Calculated properties

[vdW-DF2] triclinic VAsO5 (P-1), +1% biaxial strain in the (001) plane: energy relative to the unstrained structure = 1.147 meV atom⁻¹, mean in-plane normal stress in the tension-positive convention = 1.152 GPa
[GGA-PBE] Pt3Zn3AlSn (Amm2), at 12 GPa: longest Pt bond length in the first coordination shell = 2.975 Å, ΔV/V0 = -7.284 %
[DFT-LDA] zincblende BP: ⟨ε∞⟩ = 9.195, isotropically averaged refractive index n(λ → ∞) = 3.032, optical anisotropy Δn (ne − no) = 0.000; vs experiment: electronic permittivity 7.8 (300 K), refractive index 3.1 (zincblende, visible range)
[GGA-PBEsol] Sr2SnTiO6 (Fm-3m): cell volume per atom = 12.6 Å³/atom
[revPBE] orthorhombic Au3Ag3Sn2 (Pmm2): theoretical energy band gap = 0.00 eV
[SevenNet-0 (machine-learned potential)] tetragonal SrFe2P2 (I4/mmm): cell volume per atom = 16.6 Å³/atom
[PET-MAD-S 1.6 (machine-learned potential)] NaCl-type SnS, at 2 GPa: cell volume per atom = 23.9 Å³/atom; vs experiment: SnS (Fm-3m) at ambient pressure: volume 24.39 Å³/atom (diffraction)
[PET-OMat-S (machine-learned potential)] hexagonal ScCrInC (P-6m2): incompressibility = 94 GPa